{"formula": "TaNbCN", "sg": "Cm", "case": "+1.2% uniaxial strain along [100]", "xc": "DFT (PBE)", "lattice constant a [Å]": 7.836, "lattice constant b [Å]": 3.000, "lattice constant c [Å]": 5.226, "density [g/cm³]": 11.02, "mean distance to the nearest neighbour [Å]": 2.230, "shortest distance from Nb to its first shell of neighbours [Å]": 2.223}
{"formula": "Pt3Cd3Ga2", "sg": "Pmm2", "case": "-0.8% uniaxial strain along [001]", "xc": "DFT (PBE)", "mean transverse strain [%]": 0.264}
{"formula": "InScSe3", "sg": "P63/mmc", "xc": "SevenNet-0 (machine-learned potential)", "elastic constant C44 [GPa]": 16.97, "Poisson's ratio (Hill average)": 0.433}
{"formula": "Fe6CoNi", "sg": "Amm2, #38", "xc": "SCAN", "density of states within about 0.2 eV of the Fermi level [states/eV per atom]": 0.362, "spin polarisation near the Fermi level [%]": -20.59, "largest spin moment on one atom [μB]": 2.841}
{"formula": "ordered Hf0.25Zr0.75N", "sg": "P-3m1, #164", "case": "under an applied pressure of 8 GPa", "xc": "DFT (PBEsol)", "lattice constant a [Å]": 3.123, "lattice constant c [Å]": 21.52, "density [g/cm³]": 9.284, "mean distance to the nearest neighbour [Å]": 2.244, "shortest distance from Hf to its first shell of neighbours [Å]": 2.232, "longest distance from Hf to its first shell of neighbours [Å]": 2.233}
{"formula": "fluorite-type CoSi2", "xc": "DFT (r2SCAN)", "density of states within about 0.2 eV of the Fermi level [states/eV per atom]": 0.313, "mean Fermi velocity [10⁵ m/s]": 7.999}
{"formula": "cubic Ag2O", "sg": "Pn-3m, #224", "case": "(110) biaxial strain, ε∥ = +1.6%, ε⊥ = 0", "expt.": "unstrained Ag2O (Pn-3m): highest zone-centre phonon = 540 cm⁻¹ (powder, 300 K, far-infrared absorption)", "xc": "MACE-MPA-0+D3(BJ) (machine-learned potential)", "remark": "without LO-TO splitting", "highest zone-center phonon [cm-1]": 490}
{"formula": "Ba2PCl", "sg": "R-3m, #166", "case": "uniaxial [11-20] strain of +1.6%, laterally clamped", "xc": "DFT (PBEsol)", "remark": "doubtful", "mean electronic relative permittivity": 5.813, "long-wavelength refractive index (mean over directions)": 2.411}
{"formula": "Ca2ZrTiO6", "sg": "R3m", "xc": "DFT (PBEsol)", "density [g/cm³]": 4.121, "mean distance to the nearest neighbour [Å]": 2.026, "lattice constant a [Å]": 5.595, "lattice constant c [Å]": 14.06, "shortest distance from Ti to another atom [Å]": 1.877}
{"formula": "KLiTa2O6", "sg": "R3", "xc": "DFT (LDA)", "remark": "doubtful: it includes the strain energy of another functional's geometry", "formation energy [eV/atom]": -2.98}
{"formula": "GePSe3", "sg": "P21/c, #14", "xc": "PET-OMAD-S (machine-learned potential)", "shear modulus (Hill average) [GPa]": 15.74, "Young's modulus (Hill average) [GPa]": 39.09, "Poisson's ratio (Hill average)": 0.242, "longitudinal speed of sound in a polycrystal [km/s]": 3.095, "transverse speed of sound in a polycrystal [km/s]": 1.806, "elastic Debye temperature [K]": 208.4}
{"formula": "ordered CdS0.5Se0.5", "sg": "Cm, #8", "case": "applied [100]–[010] shear of +3%", "xc": "GLLB-SC", "calculated smallest direct gap [eV]": 1.723}
{"formula": "LaCu2", "sg": "P6/mmm, #191", "case": "under an applied pressure of 2 GPa", "expt.": "LaCu2 (P6/mmm) at ambient pressure: volume = 20.76 Å³/atom (diffraction)", "xc": "DFT (PBEsol)", "volume [Å³/atom]": 19.0}
{"formula": "TiPt7Si5Ge3", "sg": "Pm, #6", "case": "+1.5% [100] uniaxial strain", "xc": "DFT (PBEsol)", "longest distance from Pt to its first shell of neighbours [Å]": 3.075, "mean transverse strain [%]": -0.540}
{"formula": "hexagonal-diamond Ge", "sg": "P63/mmc, #194", "case": "uniaxial [11-20] strain of +3%, laterally clamped", "xc": "Tersoff (force field)", "energy relative to the unstrained cell [meV/atom]": 9.574, "uniaxial stress, positive in tension [GPa]": 4.430}
{"formula": "rhombohedral BaTiO3", "sg": "R3m", "case": "-3.6% uniaxial strain along [1-100]", "expt.": "unstrained BaTiO3 (tetragonal, P4mm): smallest direct gap = 3.13 eV (single crystal, 298 K, from k^2 extrapolation, optical absorption edge)", "xc": "hybrid DFT (HSE06)", "calculated smallest direct gap [eV]": 4.462}